{"compound": "LuSe5", "space_group": "Cmcm", "system": "at 1.5 GPa", "method": "vdW-DF-C09", "density of states within about 0.4 eV of the Fermi energy [states/eV per atom]": 0.478}
{"compound": "tetragonal ZrTiMn2Co2", "space_group": "P-4m2, No. 115", "method": "PBEsol", "net magnetization [Bohr magnetons per atom]": 0.37}
{"compound": "triclinic C20H20F6O4PS12", "space_group": "P-1, No. 2", "measured": "volume = 12.20 Å³/atom (293 K, diffraction)", "method": "r2SCAN+rVV10", "average volume per atom [Å³ per atom]": 11.6}
{"compound": "hexagonal InGaO3", "space_group": "P61, No. 169", "measured": "InGaO3 (P63/mmc): volume = 11.42 Å³/atom (diffraction)", "method": "PBEsol", "average volume per atom [Å³ per atom]": 15.8}
{"compound": "monoclinic Sr3Al2In4", "space_group": "C2/m, No. 12", "method": "PBEsol", "density of states within about 0.2 eV of the Fermi energy [states/eV per atom]": 0.405, "Hill shear modulus [GPa]": 26.42, "polycrystalline Young's modulus (Hill) [GPa]": 64.77, "Hill-averaged Poisson ratio": 0.226, "polycrystalline P-wave velocity [km/s]": 3.819, "transverse sound velocity vt of the polycrystalline aggregate [km/s]": 2.273}
{"compound": "Cu3Au-type Pt3Sn", "method": "MVS", "R(589 nm) [%]": 61.98, "real part of the complex refractive index at 589 nm": 4.348, "589 nm extinction coefficient": 4.140, "real part of the complex refractive index at 193 nm": 1.721, "193 nm extinction coefficient": 1.858}
{"compound": "rhombohedral Ru3IrGa4", "space_group": "R-3m, No. 166", "method": "optB86b-vdW", "density of states within about 0.2 eV of the Fermi energy [states/eV per atom]": 0.709}
{"compound": "orthorhombic LiHS", "space_group": "Pmc21, No. 26", "method": "PBEsol+D3(BJ)", "directional harmonic mean hole mass ⟨1/mh*⟩⁻¹ [m_e]": 0.913}
{"compound": "tetragonal HfZr4Hg", "space_group": "P4/mmm, No. 123", "method": "PET-OMat-S (machine-learned potential)", "Hill shear modulus [GPa]": 28.89, "polycrystalline Young's modulus (Hill) [GPa]": 78.30, "elastic stiffness coefficient c11 [GPa]": 133.9, "elastic stiffness coefficient c12 [GPa]": 46.80, "elastic stiffness coefficient c13 [GPa]": 86.80, "elastic stiffness coefficient c33 [GPa]": 104.8}
{"compound": "epsilon-FeSi-type NiSi", "system": "+1.5% [001]/[110] shear strain", "method": "LDA", "density of states within about 0.2 eV of the Fermi energy [states/eV per atom]": 0.336}
{"compound": "monoclinic Mn6ZnSn", "space_group": "Pm, No. 6", "method": "PBEsol", "enthalpy of formation [eV/atom]": 0.15}
{"compound": "Hf3NbC2Si2", "space_group": "P-3m1", "system": "P-3m1 order with 17% unlike pairs", "method": "PBEsol", "R(589 nm) [%]": 46.65, "real part of the complex refractive index at 589 nm": 3.268, "589 nm extinction coefficient": 2.507, "real part of the complex refractive index at 193 nm": 2.000, "193 nm extinction coefficient": 2.247}
{"compound": "In4GaN2As3", "space_group": "Cm", "method": "r²SCAN", "theoretical electronic band gap [eV]": 0.00}
{"compound": "trigonal LaIrCoO6", "space_group": "P312, No. 149", "system": "at 8 gigapascals", "method": "PBEsol", "relative volume variation [%]": -4.898}
{"compound": "rhombohedral TaCu", "space_group": "R-3m, No. 166", "method": "ADP (force field)", "remark": "doubtful: it relaxed to a cell whose proportions differ from the given one's by over 8%", "average volume per atom [Å³ per atom]": 16.0}
{"compound": "cubic Cr3Ni", "space_group": "Pm-3n, No. 223", "method": "r²SCAN", "density of states within about 0.2 eV of the Fermi energy [states/eV per atom]": 1.396}